As1 Co1 Hf1 [Pnma] | r²SCAN | enthalpy of formation -0.77 eV atom⁻¹
LaAuS2 [Pnnm] | r2SCAN+rVV10 | enthalpy of formation -1.58 eV atom⁻¹
Cs1 K2 O8 P2 Sc1 [P-3m1] | r²SCAN | enthalpy of formation -2.79 eV atom⁻¹
Cu1 Ga1 Se3 Zn1 [Cm] | r²SCAN | enthalpy of formation -0.65 eV atom⁻¹
KNaGdTaO5 [P4/nmm] | r²SCAN | enthalpy of formation -2.97 eV atom⁻¹
Mg2 O1 S1 [Pmmn] | r²SCAN | enthalpy of formation -2.26 eV atom⁻¹
As4 F13 Tl1 [I-4] | r²SCAN | enthalpy of formation -2.25 eV atom⁻¹
BaGeB2S6 [P1] | r²SCAN | enthalpy of formation -0.93 eV atom⁻¹
cubic perovskite SrNbO<sub>3</sub> [Pm-3m] | r²SCAN | enthalpy of formation -3.09 eV atom⁻¹
wurtzite AlAs [P63mc] | r²SCAN | enthalpy of formation -0.62 eV atom⁻¹; vs lab value: AlAs (F-43m): formation enthalpy -27.8 kcal/mol (298 K)
Ag2 Ge1 S2 Se1 [Cmc2<sub>1</sub>] | r²SCAN | enthalpy of formation -0.28 eV atom⁻¹
γ-YH<sub>3</sub> [P-3c1] | r²SCAN | enthalpy of formation -0.71 eV atom⁻¹; vs lab value: formation enthalpy -64 kcal/mol (298.15 K)
Br6 Li2 U1 [P-31c] | r2SCAN+rVV10 | enthalpy of formation -1.67 eV atom⁻¹
B1 H1 O4 Zn2 [P2<sub>1</sub>] | r²SCAN | enthalpy of formation -1.84 eV atom⁻¹; vs lab value: formation enthalpy -3030 kJ/mol for Zn4B2H2O8 (powder, solution calorimetry in hydrochloric acid)
Al5 Bi3 S12 [Ia-3d] | r²SCAN | enthalpy of formation -0.91 eV atom⁻¹
Ge5SeS4 [C2/m] | r²SCAN | enthalpy of formation -0.13 eV atom⁻¹
Cl4 Cr1 Cs2 [I4/mmm] | r2SCAN+U+rVV10 | enthalpy of formation -1.94 eV atom⁻¹
Al2 C3 N6 [R-3c] | r²SCAN | enthalpy of formation -0.53 eV atom⁻¹
K3As2Br9 [P63/m] | r2SCAN+rVV10 | enthalpy of formation -1.14 eV atom⁻¹
Cl1 Co1 O3 Sr2 [P2<sub>1</sub>/m] | r2SCAN+U | enthalpy of formation -2.43 eV atom⁻¹
Al2 Co1 Cr3 S8 [R3m] | r²SCAN | enthalpy of formation -1.07 eV atom⁻¹
Hf1 O8 Si2 Zr1 [I-4m2] | r²SCAN | enthalpy of formation -3.44 eV atom⁻¹
Ba4 Ca1 Mn2 Mo1 O12 [R3m] | r2SCAN+U | enthalpy of formation -2.72 eV atom⁻¹
BaPt(SO4)2 [C2/m] | r²SCAN | enthalpy of formation -1.69 eV atom⁻¹
Ba2 O6 Os1 Zn1 [Fm-3m] | r²SCAN | enthalpy of formation -2.15 eV atom⁻¹
Ag2 Cd1 Se2 Sn1 Te2 [Fmm2] | r2SCAN+rVV10 | enthalpy of formation -0.29 eV atom⁻¹
As2 Ge3 Se6 [R-3m] | r2SCAN+rVV10 | enthalpy of formation -0.13 eV atom⁻¹
Co1 Mo1 O6 Sr2 [P-1] | r2SCAN+U | enthalpy of formation -2.50 eV atom⁻¹; vs lab value: Co1 Mo1 O6 Sr2 (I4/m): formation enthalpy -2423 kJ/mol (powder, 298.15 K, drop solution calorimetry)
LiScAs2O7 [C2] | r²SCAN | enthalpy of formation -2.13 eV atom⁻¹
Ca2 Cu3 O5 [Cmmm] | r²SCAN | enthalpy of formation -1.74 eV atom⁻¹
F3 Ga1 H3 N1 [Aem2] | r2SCAN+rVV10 | enthalpy of formation -1.75 eV atom⁻¹
Ba2 Hf1 O6 Zr1 [Fm-3m] | r²SCAN | enthalpy of formation -3.62 eV atom⁻¹